Formula & Symmetry & System & Functional & Result & experiment \\
\hline
As3Ga3N4Sb2 & P3m1 & - & r2SCAN+rVV10 & density of states within about 0.4 eV of the Fermi level 0.313 states/eV per atom & - \\
CrWCuGa & P4mm & at 12 GPa & r2SCAN meta-GGA & density of states within about 0.4 eV of the Fermi level 0.562 states/eV per atom; largest spin moment on one atom 2.705 μB & - \\
trigonal Zr$_{4}$S$_{2}$Se$_{3}$Te$_{3}$ & P3m1 & - & r2SCAN+rVV10+SOC & density of states within about 0.4 eV of the Fermi level 0.382 states/eV per atom & - \\
SnGeSi5C5 & Cm & +2% biaxial strain in the (001) plane, other dimensions held & r2SCAN meta-GGA & density of states within about 0.4 eV of the Fermi level 0.145 states/eV per atom; energy relative to the unstrained cell 8.823 meV/atom; mean in-plane stress, positive in tension 4.025 GPa & - \\
MgCdC12 & P6/mmm & at 20 GPa & DFT (PBE) & density of states within about 0.4 eV of the Fermi level 0.179 states/eV per atom & - \\
tetragonal Mo$_{3}$Nb$_{3}$CN$_{5}$ & P4mm & in the Ta$_{3}$Nb$_{3}$CN$_{5}$ lattice & DFT (PBEsol) & density of states within about 0.4 eV of the Fermi level 0.468 states/eV per atom & - \\
AuMnSb & I-4m2 & on the lattice of CuMnSb & AM05 & density of states within about 0.4 eV of the Fermi level 0.270 states/eV per atom; largest spin moment on one atom 3.945 μB & unstrained AuMnSb (F-43m): ordered moment 4.2 μB (for Mn) \\
hexagonal TaTiN$_{2}$ & P$\bar{6}$ & - & DFT (PBE) & density of states within about 0.4 eV of the Fermi level 0.362 states/eV per atom & - \\